First-principles data

formula & space group & system & method & remark & result & lab value \\
\hline
monoclinic AlNbO$_{4}$ & - & +1.5% strain along the [010] axis, no transverse cell relaxation & r2SCAN+D3(BJ) & - & calculated E$_{gap}$ 3.99 eV & - \\
Ba$_{2}$FeH$_{6}$ & Fm$\bar{3}$m & - & PET-OMat-S (machine-learned potential) & - & polycrystalline longitudinal sound velocity 3.942 km s⁻¹; speed of sound (shear waves, polycrystal) 2.189 km s⁻¹; elastic Debye temperature θ$_{D}$ 302.9 K & - \\
ordered Hg$_{0.5}$Zn$_{0.5}$Se & Cm & under uniaxial strain of +1.5% in the [11$\bar{2}$0] direction & HSE06 hybrid DFT & - & maximum distance from Se to its first-shell neighbors 2.651 Å; average strain perpendicular to the loading direction -0.473 % & - \\
C$_{8}$O$_{4}$Te$_{2}$ & Pnnm & - & rVV10 & - & hole effective mass (harmonic mean over directions) 0.595 m0; modulus of rigidity (Hill average) 9.00 GPa; polycrystalline Young's modulus (Hill) 22.62 GPa; Poisson's ratio ν$_{H}$ in the Hill approximation 0.257 & - \\
ordered Cd$_{0.2}$Hg$_{0.4}$Zn$_{0.4}$Te & R3m & - & Stillinger-Weber (force field) & - & volume 31.5 Å^3/atom & - \\
C6H6N2O2Te & P-1 & +1% biaxial strain in the (001) plane & rVV10 & - & volume 11.6 Å^3/atom & - \\
BaTl2Se2O8 & R-3m & +3.6% shear strain between [0001] and [11-20] & DFT (PBEsol) & - & strain energy 0.826 meV per atom; shear stress 0.435 GPa & - \\
Mg$_{3}$P$_{2}$ & C2/m & -0.8% equibiaxial strain in (001) & SevenNet-0 (machine-learned potential) & - & volume 20.0 Å^3/atom & unstrained Mg3P2 (Pn-3m): volume = 20.75 Å³/atom (diffraction) \\
MgZn3STe3 & Amm2 & +1% uniaxial strain along [100] & TPSSh & - & calculated E$_{gap}$ 1.30 eV & - \\
Ti$_{2}$Ta$_{2}$CoAl$_{7}$ & Imm2 & -1.5% equibiaxial strain in (001) & DFT (PBEsol) & - & calculated E$_{gap}$ 0.00 eV & - \\
CdS & R$\bar{3}$m & - & HSE06+D3 & - & density 4.730 g cm⁻³; average distance from each atom to its closest neighbor 2.506 Å; unit-cell parameter a 4.281 Å; c-axis lattice parameter 19.18 Å; mean distance between the sulfur site and the 4 closest atoms 2.576 Å & CdS (greenockite, P63mc): density = 4.8 g/cm³ (specific gravity of mineral) \\
L10 NiPt & P4/mmm & +2.4% biaxial strain in the (100) plane, other dimensions held & r2SCAN meta-GGA & - & net spin moment 0.65 μ_B/atom & unstrained Ni0.5Pt0.5 (alloy, Fm-3m): saturation moment per atom = 0.22 μB (average moment per atom) \\
RuIrCo & P3m1 & - & DFT (PBEsol) & - & D(E) averaged from about 0.2 eV below to about 0.2 eV above E$_{F}$ 1.057 states/eV per atom; spin polarization near E$_{F}$ -0.15 %; largest local magnetic moment (spin contribution) 1.534 μ_B; MAE (positive for easy axis) 0.248 meV per atom; MAE per unit volume (positive for easy-axis anisotropy) 3.113 MJ/m³; M$_{orb}$ for the most magnetic atomic species 0.087 μ_B & - \\
WMo2ReS8 & - & two-dimensional structure, -2% uniaxial strain along a shortest lattice vector & r2SCAN meta-GGA & - & unit-cell parameter a 3.177 Å; unit-cell parameter b 11.12 Å; average distance from each atom to its closest neighbor 2.393 Å; thickness between the outermost atoms 3.108 Å; shortest S–X distance (X in the first shell) 2.382 Å; maximum distance from S to its first-shell neighbors 2.415 Å & - \\
ordered In$_{1.5}$Al$_{0.5}$NAs & Pm & - & DFT (PBEsol) & - & D(E) averaged from about 0.2 eV below to about 0.2 eV above E$_{F}$ 0.101 states/eV per atom & - \\
SiH$_{4}$ & I$\bar{4}$3m & - & DFT-LDA & - & heat of formation -0.04 eV per atom & - \\
Fe$_{3}$Co$_{2}$PtNi$_{2}$ & Fmmm & - & EAM (force field) & without LO-TO splitting & highest-frequency Γ mode without LO–TO splitting 301 cm-1 & - \\
PbZnTe$_{2}$ & R$\bar{3}$m & under 1.5 GPa & r2SCAN meta-GGA & - & unit-cell parameter a 4.252 Å; c-axis lattice parameter 21.45 Å; density 7.829 g cm⁻³; average distance from each atom to its closest neighbor 2.966 Å & - \\
Cd$_{6}$TiO$_{8}$ & Fm$\bar{3}$m & - & LC-ωPBE & - & calculated smallest direct gap 6.870 eV & - \\
ScTi$_{2}$Fe$_{3}$ & P4/mmm & - & PBEsol+DMFT & - & calculated E$_{gap}$ 0.00 eV & - \\
TaNbCN & R-3m & +1.2% uniaxial strain along [0001] & PET-OMat-S (machine-learned potential) & - & volume 11.3 Å^3/atom & - \\
CuTa2Sb3 & P-4m2 & - & HSE06 hybrid DFT & - & c$_{33}$ 267.4 GPa; c$_{44}$ 90.58 GPa; Poisson's ratio ν$_{H}$ in the Hill approximation 0.252; polycrystalline longitudinal sound velocity 4.720 km s⁻¹; speed of sound (shear waves, polycrystal) 2.716 km s⁻¹; elastic Debye temperature θ$_{D}$ 333.5 K & - \\
C$_{8}$H$_{10}$N$_{2}$O$_{6}$ & P1 & under uniaxial strain of -2.4% in the [100] direction & r2SCAN+D3(BJ) & - & unit-cell parameter a 4.715 Å; unit-cell parameter b 5.370 Å; c-axis lattice parameter 9.493 Å; density 1.651 g cm⁻³; average distance from each atom to its closest neighbor 1.101 Å; shortest H–X distance (X in the first shell) 0.980 Å & C8H10N2O6 (P1): a = 4.918, b = 5.49, c = 9.532 Å (293 K, X-ray diffraction, on the paper's own axes) \\
ZrGe2 & P6222 & on the lattice of TiGe2 & DFT (PBEsol) & - & D(E) averaged from about 0.2 eV below to about 0.2 eV above E$_{F}$ 0.399 states/eV per atom & - \\
Ag$_{3}$InSnBi & R3 & - & PET-OMAD-S (machine-learned potential) & - & volume 21.7 Å^3/atom & - \\
C$_{18}$H$_{10}$S$_{4}$ & P$\bar{1}$ & - & DD-RSH-CAM & - & calculated smallest direct gap 2.191 eV & - \\
CoNiAu$_{2}$Sn$_{8}$ & Pmmm & - & DFT (PBEsol) & - & D(E) averaged from about 0.4 eV below to about 0.4 eV above E$_{F}$ 0.481 states/eV per atom; total-energy difference E − E(ordered I4/mmm) -0.915 meV per atom & - \\
Sb$_{2}$Se$_{2}$Te & R3m & - & DFT-LDA & - & volume 27.7 Å^3/atom & volume = 28.79 Å³/atom (diffraction) \\
BaCa$_{2}$InO$_{4}$F & I4/mcm & - & optPBE-vdW & - & calculated E$_{gap}$ 3.34 eV & - \\
HfPd6Al & Amm2 & - & HSE06 hybrid DFT & doubtful: it includes the strain energy of another functional's geometry & heat of formation -0.93 eV per atom & - \\
Sr$_{2}$ZrPbO$_{6}$ & C2/m & - & DFT (PBEsol) & - & heat of formation -2.58 eV per atom & - \\
CdBe$_{3}$S$_{3}$Te & R3m & - & HSE06 hybrid DFT & - & calculated E$_{gap}$ 2.20 eV & - \\